According to PET-OMat-S (machine-learned potential), VHfTaC3 [P-3m1] (-0.8% uniaxial strain along [0001]) has a volume of 11 Å³ per atom. According to PBE+D3(BJ), ordered Cd₀.₅Zn₀.₅Cl₂ [C2/m] (+2.4% biaxial strain in the (100) plane) has a volume of 24 Å³ per atom. Experimentally, VNaPO5 (P21/c) has a volume of 11.10 Å³/atom (293 K, diffraction). At the r2SCAN level, VNaPO₅ [C2/c] (spins ferromagnetic) shows a volume of 11 Å³ per atom. As measured, unstrained TiO2 (P42/mnm) has a volume of 10.40 Å³/atom (diffraction). At the PBE level, alpha-PbO2-type TiO₂ (-0.8% uniaxial strain along [001]) shows a volume of 10 Å³ per atom. According to SevenNet-0 (machine-learned potential), RbFeF3 [Pm-3m] (remark: not the ground state) has a volume of 15 Å³ per atom. Experimentally, AlN (P63mc) has a volume of 10.43 Å³/atom (diffraction). According to PBE+D3, rock salt AlN has a volume of 8 Å³ per atom. According to PBE, SnSrO₂ [R3m] has a volume of 19 Å³ per atom. According to rev-vdW-DF2, TiHfZrSr₃O₉ [Amm2] (at 6 GPa) has a volume of 13 Å³ per atom. According to GFN1-xTB (tight binding), ordered AlP₀.₇₅Sb₀.₂₅ [R3m] has a volume of 22 Å³ per atom. According to PET-OMAD-S (machine-learned potential), Al₄C₂Ge [R3m] (at 6 GPa) has a volume of 13 Å³ per atom. According to PBE, WZrNa₂S₄ [P6̄m2] (+1% biaxial strain in the (11-20) plane) has a volume of 19 Å³ per atom. According to PBE, Ga4AlAs2Sb3 [R3m] has a volume of 28 Å³ per atom. According to PBE, ordered Sr₀.₈₇₅Ca₀.₁₂₅ZrO₃ [Pm3̄m] has a volume of 15 Å³ per atom. At the PBEsol level, TcOsO₆ [P4/mmm] (at 4 GPa) shows a volume of 13 Å³ per atom. According to PBE+U, Co₂Li₂Ge₂O₇ [Ama2] has a volume of 14 Å³ per atom. At the CHGNet 0.3.0 (machine-learned potential) level, ZnGeSn₂N₄ [I4̄] (-2.4% biaxial strain in the (001) plane) shows a volume of 14 Å³ per atom.